Calculated properties

At the DFT-r2SCAN level, BrCrCu$_6$O$_8$ (Fm$\bar{3}$m, No. 225) shows a maximum local magnetic moment of 2.07 Bohr magnetons, a μ$_{0M}$ of 0.19 T, an abs((N_↑ − N_↓)/(N_↑ + N_↓)) at E$_F$ of 32 % and an energy of the lowest non-ferromagnetic order relative to the ferromagnetic state of -30 meV per magnetic atom. At the r2SCAN+U level, Cs$_3$NiO$_6$ (P$\bar{1}$, No. 2) (remark: the magnetic order is undecided) shows a maximum local magnetic moment of 0.79 Bohr magnetons, a μ$_{0M}$ of 0.03 T and an energy of the lowest non-ferromagnetic order relative to the ferromagnetic state of -4 meV per magnetic atom. According to DFT-r2SCAN, HRbS$_2$V$_2$ (P4/mmm, No. 123) has a volume per atom of 18.2 A^3/atom. According to DFT-r2SCAN, Br$_{11}$Cu$_2$Li$_4$Na$_3$ (P$\bar{1}$, No. 2) has a heat of formation of -1.32 eV/atom. According to r2SCAN+U, MnHf(BO3)2 (C2) has a maximum local magnetic moment of 4.21 Bohr magnetons, a μ$_{0M}$ of 0.00 T and an energy of the lowest non-ferromagnetic order relative to the ferromagnetic state of -13 meV per magnetic atom. According to DFT-r2SCAN, Ga$_4$Ir$_2$Mg (P4/mmm, No. 123) has a modulus of rigidity (G) of 47.6 GPa and an E of 129 GPa. At the r2SCAN+rVV10 level, CsGa$_{19}$Ge$_{17}$Te$_{18}$ (R3m, No. 160) shows a heat of formation of -0.29 eV/atom. At the r2SCAN+rVV10 level, Au$_4$Hg$_2$S$_3$ (Ibam, No. 72) shows a net magnetic moment μ of 0.00 μB per atom. According to DFT-HSE06, BaF$_2$O$_5$Ta$_2$ (I4/mmm, No. 139) has a computed minimum vertical gap between the valence and conduction bands of 4.00 eV. At the DFT-PBE level, high-temperature monoclinic bismuth(III) phosphate shows a heat of formation of -1.92 eV/atom. Experimentally, BiPO4 (monoclinic, P21/c) has a formation enthalpy of -2.026 eV/atom. According to r2SCAN+rVV10, CrNbF6 (P-1) has a net magnetic moment μ of 0.62 μB per atom. According to DFT-r2SCAN, NbSnTi (P6$_3$/mmc, No. 194) has a compression modulus of 140 GPa. At the DFT (LDA) level, Bi$_3$Cd$_2$Na$_3$ (Cmcm, No. 63) shows a volume per atom of 28.4 A^3/atom. At the DFT-r2SCAN level, AuBaCuO$_4$ (C2/m, No. 12) shows a crystal density of 6.61 g/cm³, an energy above the lowest-energy combination of other phases of 61 meV/atom and a crystal binding energy relative to isolated atoms of 4.23 eV/atom. At the DFT-PBE level, MoO$_5$Sr$_2$ (C2/m, No. 12) shows a net magnetic moment μ of 0.00 μB per atom. According to DFT-r2SCAN, Al$_2$MgSe$_4$ (R$\bar{3}$m, No. 166) has an electronic contribution to the dielectric constant from r2SCAN of 5.25. According to r2SCANh, sodium ferrate (Fd$\bar{3}$m, No. 227) has a r2SCANh band gap of 2.42 eV and an E$_g$,dir − E$_g$ (r2SCANh) of 0.00 eV. According to DFT-r2SCAN, BiNaNi$_2$O$_6$ (P312, No. 149) has a heat of formation of -1.11 eV/atom. At the HSEsol level, AcBr$_5$Rb$_2$ (Pnma, No. 62) shows a net magnetic moment μ of 0.00 μB per atom. At the DFT-PBE level, CuS2 (P21) shows a volume per atom of 45.3 A^3/atom. Measurements on CuS2 (Pa-3) find a volume of 16.17 Å³/atom (diffraction). At the DFT-HSE06 level, Y2Mg2S5 (Cmcm) shows a computed bandgap energy of 2.56 eV. According to DFT-r2SCAN, F$_6$MnRb (P$\bar{1}$, No. 2) has a computed minimum vertical gap between the valence and conduction bands of 0.37 eV. At the DFT-r2SCAN level, LiTaS2 (P-6m2) shows a crystal density of 6.50 g/cm³, an energy above the lowest-energy combination of other phases of 45 meV/atom and a crystal binding energy relative to isolated atoms of 5.26 eV/atom. According to DFT-r2SCAN, V-phase AlSc$_2$Si$_2$ has a volume per atom of 17.3 A^3/atom. At the r2SCAN+rVV10 level, niobium tetraiodide (P2$_1$/c, No. 14) shows a volume per atom of 35.8 A^3/atom. According to DFT-r2SCAN, Ga$_4$Ge$_2$Mn$_6$Sc (P6/mmm, No. 191) has a crystal density of 6.67 g/cm³, a crystal binding energy relative to isolated atoms of 3.50 eV/atom and an electronic DOS g(E$_F$) of 0.408 per eV per atom. According to HSEsol, ordered InI$_{0.5}$Br$_{0.5}$ (Amm2, No. 38) has a computed bandgap energy of 1.26 eV. At the DFT-r2SCAN level, NSbTh (I4/mmm, No. 139) shows a crystal density of 8.62 g/cm³, an energy above the lowest-energy combination of other phases of 8 meV/atom, a crystal binding energy relative to isolated atoms of 5.89 eV/atom and an electronic DOS g(E$_F$) of 0.18 per eV per atom. According to DFT-r2SCAN, epsilon-ferric oxyhydroxide has a crystal density of 4.48 g/cm³, an energy above the lowest-energy combination of other phases of 11 meV/atom and a crystal binding energy relative to isolated atoms of 4.61 eV/atom. Measurements on FeO(OH) (goethite (α), Pnma) find a density of 4.3 g/cm³ (natural mineral). According to DFT-PBE, Al$_7$Ni$_9$ (Pm$\bar{3}$m, No. 221) (without spin polarization) has a modulus of rigidity (G) of 62 GPa and an E of 165 GPa. According to DFT-r2SCAN, CsF$_5$Hf (P4/m, No. 83) has a volume per atom of 21.6 A^3/atom. At the r2SCAN+rVV10 level, rhombohedral cesium germanium trichloride shows a net magnetic moment μ of 0.00 μB per atom.